Simulation summary

Task: estimate the CHGNet 0.3.0 (machine-learned potential) result for Ba2FeNbO6 [P4/mmm] (remark: not the ground state).
Answer: arithmetic mean of the Voigt and Reuss shear moduli 62.33 GPa, VRH Young's modulus 161.2 GPa, elastic stiffness coefficient c11 247.9 GPa, elastic stiffness coefficient c12 90.45 GPa, elastic stiffness coefficient c13 82.96 GPa and elastic stiffness coefficient c33 176.0 GPa

Task: estimate the r2SCAN result for rock-salt BaS.
Answer: V/N 33.1 A^3/atom
Measurements on it find a volume of 32.58 Å³/atom (diffraction).

Q: What does PET-MAD-S 1.6 (machine-learned potential) give for Al3AsSb2 [Imm2]?
A: The lowest q = 0 optical phonon frequency ν_opt (minus sign if imaginary) is 67.67 1/cm.

Q: What does GLLB-SC give for chalcopyrite AgGaS2 (under biaxial strain of +2% in the (001) plane)?
A: The theoretical minimum direct energy gap is 2.172 eV.
Experimentally, unstrained AgGaS2 (chalcopyrite, I-42d) has a band gap of 2.76 eV.